Computed values

With r2SCAN+rVV10, we obtain for monoclinic Cu2SiS3 a heat of formation of -0.56 eV per atom.
With r2SCAN+D4, we obtain for SbNF8 (P1) a heat of formation of -1.66 eV per atom.
With r2SCAN, we obtain for Dy3GaS6 (Cmc21) a heat of formation of -2.02 eV per atom.
Calculations on Hf2N2S (Immm) with r2SCAN yield a heat of formation of -1.95 eV per atom.
Calculations on Ba2As (P-3m1) with r2SCAN yield a heat of formation of -1.09 eV per atom.
Calculations on Au3Cs (P6/mmm) with PBE yield a heat of formation of -0.25 eV per atom.
Calculations on Li2CdGeO4 (Pmn21) with r2SCAN yield a heat of formation of -1.94 eV per atom.
Calculations on TaLi5O5 (C2/m) with r2SCAN yield a heat of formation of -2.53 eV per atom.
Calculations on IrCoB2 (P-6m2) with r2SCAN yield a heat of formation of -0.20 eV per atom.
Experimentally, Li2Se (Fm-3m) has a formation enthalpy of -96 kcal/mol (298 K). Calculations on Li2Se (Pnma) with r2SCAN yield a heat of formation of -1.38 eV per atom.
Calculations on PtTeI (P42/mmc) with r2SCAN+rVV10 yield a heat of formation of -0.35 eV per atom.
Measurements on LaPO4 (P21/c) find a formation enthalpy of -1994 kJ/mol (powder, 298 K, oxide melt solution calorimetry). Calculations on LaPO4 (I-42m) with r2SCAN yield a heat of formation of -3.24 eV per atom.
Calculations on Os2PbO4N2 (C2/m) with r2SCAN yield a heat of formation of -0.57 eV per atom.
Experimentally, Li2BeF4 (R-3) has a formation enthalpy of -2274 kJ/mol, or -3.367 eV/atom (298 K). With r2SCAN+rVV10, we obtain for Li2BeF4 (I4/m) a heat of formation of -3.29 eV per atom.
With r2SCAN, we obtain for AuLi3N6 (P3m1) a heat of formation of -0.16 eV per atom.
With r2SCAN, we obtain for GaNbTi2 (Cmcm) a heat of formation of -0.36 eV per atom.
With r2SCAN+rVV10, we obtain for CuAgS (Cmcm) a heat of formation of -0.16 eV per atom.
With r2SCAN, we obtain for Tc3B4C (P-6m2) a heat of formation of -0.36 eV per atom.
With r2SCAN+rVV10, we obtain for ThPd2 (I4/mmm) a heat of formation of -0.90 eV per atom.
With r2SCAN, we obtain for Os3YLu6 (P4mm) a heat of formation of -0.26 eV per atom.
Calculations on NbTiC2 (R-3m) with r2SCAN yield a heat of formation of -0.84 eV per atom.
With r2SCAN+rVV10, we obtain for Au3RbCs2P2 (R-3m) a heat of formation of -0.56 eV per atom.
With r2SCAN, we obtain for Rh3Sr2As (R-3m) a heat of formation of -0.59 eV per atom.
Calculations on Ba2Na2Po2O (I4/mmm) with r2SCAN yield a heat of formation of -1.75 eV per atom.
With r2SCAN, we obtain for ilmenite NaSbO3 a heat of formation of -1.79 eV per atom.
Measurements on GaPO4 (trigonal, P3121) find a formation enthalpy of -1413 kJ/mol. With r2SCAN+D4, we obtain for low-cristobalite GaPO4 a heat of formation of -2.33 eV per atom.
Calculations on UIn2O6 (P-31m) with r2SCAN yield a heat of formation of -2.42 eV per atom.
With r2SCAN, we obtain for Zr3YN4 (Pm-3m) a heat of formation of -1.91 eV per atom.
Calculations on Hf2BrCl (R3m) with PBE yield a heat of formation of -1.11 eV per atom.
With r2SCAN+rVV10, we obtain for Cs4Br9Cl3 (Pm) a heat of formation of -1.20 eV per atom.
With r2SCAN+rVV10, we obtain for SrMn2Sb2 (P-3m1) a heat of formation of -0.66 eV per atom.
With PBEsol, we obtain for Cu4Y3Ge4 (Immm) a heat of formation of -0.70 eV per atom.